Calculated properties

| crystal | symmetry | theory | remark | result | measured |
|---|---|---|---|---|---|
| Cr3Si-type triniobium aluminide | - | MS2 | - | lattice constant a 5.164 Å | a = 5.187 Å (Cr3Si type) |
| Ca2MgSi2O7 | P-421m | rVV10 | - | lattice constant a 7.876 Å; lattice constant c 5.022 Å | a = 7.835, c = 5.01 Å (akermanite, single crystal, X-ray diffraction) |
| θ-Al13Fe4 | - | RPBE | - | lattice constant a 15.536 Å; lattice constant b 8.087 Å; lattice constant c 12.513 Å; cell angle β 107.69 degrees | a = 15.495, b = 8.084, c = 12.491 Å (monoclinic, powder XRD, on the paper's own axes) |
| half-Heusler SnPtMn | F-43m | r2SCAN+D3 | D3 may have made this false | lattice constant a 6.177 Å | a = 6.25 Å (cubic half-Heusler, 300 K, powder XRD) |
| zero-dimensional perovskite Cs4PbBr6 | R-3c | PBE+D3 | - | lattice constant a 13.729 Å; lattice constant c 17.326 Å | a = 13.73, c = 17.32 Å (trigonal, hexagonal setting, powder X-ray diffraction) |
| rock-salt lanthanum monosulphide | - | r2SCAN+D4 | - | lattice constant a 5.870 Å | a = 5.852 Å (fcc) |
| Li2BeF4 | R-3 | PBE+D3 | - | lattice constant a 13.326 Å; lattice constant c 8.925 Å | a = 13.19, c = 8.87 Å (H1_3 type) |
| chalcopyrite cadmium germanium diphosphide | - | revPBE | - | lattice constant a 5.849 Å; lattice constant c 11.039 Å | a = 5.741, c = 10.775 Å |